LiPd2In (Fm-3m)
functional: WC
DOS near EF (about ±0.2 eV): 0.429 states/eV per atom
mean magnitude of the group velocity on the Fermi surface: 7.302 10⁵ m/s

ST12 silicon
functional: N12-SX
calculated bandgap: 1.67 eV
measured: Si (diamond, Fd-3m): band gap = 1.12 eV (300 K)

In2S3 (R-3c), -3% biaxial strain in the (11-20) plane
functional: PBEsol+D3
calculated bandgap: 0.54 eV
measured: unstrained In2S3 (beta, tetragonal, I41/amd): band gap = 2.0 eV (single crystal, optical absorption)

Cu2MnZrSe4 (Fmm2)
functional: optPBE-vdW
enthalpy of formation: -0.59 eV per atom

TiNbRu4Al2 (P4/mmm)
functional: r2SCAN meta-GGA
electron-phonon resistivity at 300 K: 20.6 uOhm cm

spinel MgV2O4, +2% biaxial strain in the (001) plane
functional: HSE06 hybrid DFT
remark: not the ground state
largest on-site spin moment: 1.866 Bohr magnetons
measured: MgV2O4 (Fd-3m): ordered moment = 0.47 μB (for V, the component along c, at a low temperature, by neutron diffraction, on a single crystal)

NbTiC2 (P4/mmm), on the lattice of ZrTiC2
functional: DFT (PBEsol)
phonon-limited basal-plane resistivity at 300 K: 25.85 uOhm cm
ρph(300 K) along c: 22.80 uOhm cm
electron-phonon coupling constant λ: 0.646
electron mean free path λ (300 K): 4.270 nm

Sr2Cu (Fm-3m)
functional: DFT (PBEsol)
free-carrier plasma energy averaged over all directions: 3.476 eV
(ρλ)_avg over directions: 16.52 10⁻¹⁶ Ω m²
Poisson's ratio (Voigt–Reuss–Hill average): 0.388

Ti2W2C3 (C2/m)
functional: HSE06 hybrid DFT
lowest q = 0 optical phonon frequency ν_opt (minus sign if imaginary): 138.7 1/cm

Mn2AlIn (P4/mmm)
functional: r2SCAN+SOC
total magnetic moment per atom: 1.72 μB/atom

Cd4HgSTe4 (R3m)
functional: TASK
directional harmonic mean hole mass ⟨1/mh*⟩⁻¹: 0.233 m0

NbPtCu2 (P4/mmm)
functional: RPA@r2SCAN
enthalpy of formation: -0.01 eV per atom